Calculated properties

When rhombohedral ordered InTe0.125S0.125Se0.75 (R3m, #160) (-1% biaxial strain parallel to (0001)) is calculated with r2SCAN+D3(BJ), the harmonic mean of the directional hole effective masses is 0.236 mₑ. We ran SevenNet-0+D3(BJ) (machine-learned potential) on tetragonal ordered Sr0.5Ca0.5HfO3 (P4/mmm, #123) (constrained to the SrPbHf2O6 lattice) (remark: without LO-TO splitting) and found that its highest-frequency Γ mode without LO–TO splitting is 793 cm⁻¹. We ran rev-vdW-DF2 on triclinic Se5S (P1, #1) (uniaxially strained by +2% along [001]) and found that its theoretical E_gap is 0.61 eV. When potassium chloride is calculated with GW (G0W0 from PBE), the theoretical direct band gap is 8.117 eV. In experiments on KCl (Fm-3m), the band gap is 8.5 eV. We ran PBE on Sn2GeSiO8 (Imm2) (-1.2% biaxial strain in the (001) plane) and found that its volume is 10.6 Å^3/atom. We ran LDA on trigonal ordered Sn0.125Si0.875 (P3m1, #156) and found that its average DOS within approximately ±0.2 eV of the Fermi level is 0.094 states/eV per atom. We ran MS2 on orthorhombic Ti3Nb (Amm2, #38) (remark: doubtful: it includes the strain energy of another functional's geometry) and found that its formation energy per atom is 0.06 eV/atom. We ran PBE on hexagonal ordered ReS0.5Se1.5 (P-6m2, #187) and found that its average DOS within approximately ±0.4 eV of the Fermi level is 0.681 states/eV per atom. We ran SevenNet-l3i5 (machine-learned potential) on spinel copper(II) gallate (Fd-3m, #227) (remark: not the ground state) and found that its volume is 10.7 Å^3/atom. When In2GaAl2Sb5 (Cm) is calculated with PBEsol, the theoretical direct band gap is 0.409 eV. We ran LDA on tetragonal Ga3AsSb2 (I-4m2, #119) (-1.5% biaxial strain parallel to (001)) and found that its average in-plane stress (σ_xx + σ_yy)/2 (tensile > 0) is -1.579 GPa. We ran LDA on cubic ordered CdTe0.75Se0.25 (P-43m, #215) (-3% biaxial strain parallel to (111)) and found that its strain energy is 15.34 meV atom⁻¹ and its average in-plane stress (σ_xx + σ_yy)/2 (tensile > 0) is -2.527 GPa. We ran PBE on orthorhombic HfNi2Al2 (Pbcm, #57) and found that its volume is 14.4 Å^3/atom. When ZrNbMo2N4 (P2/m) is calculated with PBEsol, the lattice parameter along the a axis is 5.024 Å, the lattice parameter b is 2.898 Å, the cell parameter along the c axis is 5.766 Å, the crystallographic density D_x is 8.545 g/cm3, the ⟨d_NN⟩ is 2.182 Å and the β angle of the conventional unit cell is 90.05 °. When In (Fm-3m) is calculated with r2SCAN, the average DOS within approximately ±0.2 eV of the Fermi level is 0.442 states/eV per atom and the mean carrier speed at the Fermi energy is 15.02 10⁵ m/s. When rhombohedral ordered In1.5Ga0.5O3 (R3, #146) is calculated with PBEsol, the lattice parameter along the a axis is 5.379 Å, the cell parameter along the c axis is 14.19 Å, the crystallographic density D_x is 7.146 g/cm3, the ⟨d_NN⟩ is 2.047 Å, the minimum first-shell coordination distance d_min of O is 1.972 Å and the longest O–X distance (X = first-shell neighbor) is 2.271 Å. When quaternary Heusler RuFeCoSi is calculated with MACE-MPA-0 (machine-learned potential), the Hill-averaged shear modulus G_H is 99.42 GPa, the VRH-averaged elastic modulus E is 262.3 GPa, the stiffness matrix element C11 is 335.6 GPa, the stiffness matrix element C12 is 194.3 GPa, the stiffness matrix element C44 is 125.0 GPa and the Poisson's ratio (Hill) is 0.319. We ran revTPSS on a 2D sheet of CdSeMoO6 and found that its conduction band minimum below the vacuum level is 4.98 eV. When monoclinic Mg3Al2N4 (C2/c, #15) (-2.25% (010) biaxial strain, out-of-plane dimension fixed) is calculated with PBEsol, the lowest zone-center optical phonon frequency (negative if imaginary) is 179.7 cm⁻¹, the average electronic part of the relative permittivity is 4.816 and the static refractive index n(0) averaged over directions is 2.195. When trigonal HfNb2N3 (P-3m1, #164) (constrained to the HfZr2N3 lattice) is calculated with PBEsol, the theoretical E_gap is 0.00 eV. When AlInGa6P2As6 (Cm) (+2.25% shear strain between [100] and [010]) is calculated with SevenNet-l3i5+D3(BJ) (machine-learned potential), the strain energy is 1.177 meV atom⁻¹ and the stress in shear is 0.740 GPa. We ran PET-OMat-S (machine-learned potential) on orthorhombic CoNi2CuAl4 (Pmmm, #47) and found that its Hill-averaged shear modulus G_H is 66.99 GPa and its VRH-averaged elastic modulus E is 174.8 GPa. We ran LDA on hexagonal ReSeO6 (P6/mmm, #191) (at p = 3 GPa) (remark: doubtful) and found that its average DOS within approximately ±0.4 eV of the Fermi level is 0.204 states/eV per atom. When antiperovskite Sr3SnO (Pm-3m, #221) is calculated with PBEsol, the Hill-averaged shear modulus G_H is 39.30 GPa, the VRH-averaged elastic modulus E is 92.98 GPa, the stiffness matrix element C11 is 97.38 GPa, the stiffness matrix element C12 is 24.62 GPa and the stiffness matrix element C44 is 41.38 GPa.